When the (110) surface of chalcopyrite ZnSiAs2 (space group I-42d) is calculated with DFT (r2SCAN), the ionization energy is 5.38 eV.
We ran DFT (r2SCAN) on the (100) Ba$_2$YFe$_3$O$_8$ surface (space group No. 123) and found that its ionization energy is 4.39 eV.
We ran DFT (r2SCAN) on the (102) Zn$_4$Se$_3$S surface (space group No. 121) and found that its ionization energy is 6.04 eV.
We ran DFT (r2SCAN) on the (001) K2NiF4-type Ba$_2$ZrO$_4$ surface and found that its ionization energy is 3.90 eV.
When the (001) ramsdellite TiO$_2$ surface is calculated with DFT (r2SCAN), the ionization energy is 7.90 eV. Experiment gives TiO2 (P42/mnm) an ionisation energy of 7.57 eV (single crystal, (001) face, UPS work function plus XPS valence-band edge).
We ran DFT (r2SCAN) on the (0001) surface of K3Cu3P2 (space group R-3m) and found that its ionization energy is 2.01 eV.
When the (112) NaYZn$_2$F$_8$ surface (space group No. 97) is calculated with DFT (r2SCAN), the ionization energy is 8.16 eV.
We ran DFT (r2SCAN) on the (11$\bar{2}$0) Ba$_3$Cr$_2$WO$_9$ surface (space group No. 194) and found that its ionization energy is 4.72 eV.